Simulation summary

crystal & symmetry & system & lab value & method & remark & result \\
\hline
Ti1 W1 & Cmmm & Hf dopant on a Ti site, Hf doping level: 6.25% & - & PBEsol & - & density of states within about 0.4 eV of the Fermi level 1.182 states/eV per atom \\
In2Ga2SSe3 & P3m1 & - & - & HSE06@PBE & - & calculated widest gap near the Fermi level 1.234 eV; calculated gap between filled and empty levels 1.234 eV \\
Sr2SnTiO6 & P4mm & - & - & SevenNet-l3i5 (machine-learned potential) & - & formation energy -2.66 eV/atom \\
Al1 N3 Sc2 & Immm & Pb dopant on a Sc site, 1/10 substitution & - & LDA & doubtful: it includes the strain energy of another functional's geometry & substitution energy 7.96 eV \\
Ta1 Te4 & P4/mcc & (100) surface, 6.6 Å thick film & - & LDA & doubtful: it includes the strain energy of another functional's geometry & surface energy 0.28 J/m2 \\
rucklidgeite (PbBi2Te4) & - & two-dimensional (2D) nanosheet, 2-layer & - & rev-vdW-DF2 & - & cleavage energy 0.33 J/m2 \\
ordered Sn0.5Ge0.25Si0.25O2 & Imm2 & In dopant on a Sn site (site 1 of 2), 1/8 substitution & - & r2SCAN+D3(BJ) & - & calculated widest gap near the Fermi level 2.646 eV; calculated gap between filled and empty levels 0.000 eV \\
Lu2 O7 Si2 & C2/m & (110) surface, 10.6 Å thick film & bulk Lu2 O7 Si2 (C2/m): optical gap 7.15 eV (10 K, exciton peak in synchrotron VUV luminescence excitation) & HSE06@PBE & - & calculated smallest direct gap 5.927 eV \\
cubic Laves phase YAl2 & - & neutral Al vacancy, Y-rich environment, 24 atoms per supercell & - & PBE & doubtful: it includes the strain energy of another functional's geometry & formation energy 1.26 eV \\
Nb1 S8 W3 & Pmm2 & neutral S vacancy (site 2 of 4), 24-atom simulation cell & - & r2SCAN & - & density of states within about 0.4 eV of the Fermi level 0.169 states/eV per atom \\
AgSe3 & Im-3m & - & - & MACE-MPA-0 (machine-learned potential) & - & shear modulus (Hill average) 27.07 GPa; Young's modulus (Hill average) 70.69 GPa; elastic constant C11 128.8 GPa; elastic constant C12 26.62 GPa; elastic constant C44 17.18 GPa; highest zone-centre vibration of the computed cell 137.9 cm⁻¹ \\
Al3 Hf4 Zr1 & P-6m2 & - & - & SevenNet-0 (machine-learned potential) & - & elastic Debye temperature 201.3 K \\
Hf1 S2 Se2 Sn1 & P3m1 & In dopant on a Sn site, 1/4 substitution & - & rev-vdW-DF2 & doubtful: the moment doesn't fit the electron count, so bands are partly filled on this k-mesh & net spin moment of the cell 0.779 μB; largest spin moment on one atom 0.080 μB \\
Te & P3121 & (0001) surface, 11.9 Å film & Te (P3121): work function 4.8 eV (photoelectric) & r2SCAN+D3(BJ) & - & work function 5.61 eV \\
As1 O4 Ta1 & Pnna & - & - & r2SCAN & doubtful: it includes the strain energy of another functional's geometry & formation energy -2.31 eV/atom \\
ordered AlAs0.25P0.75 & P-43m & - & - & r2SCAN & - & mean electron effective mass 0.30 m_e \\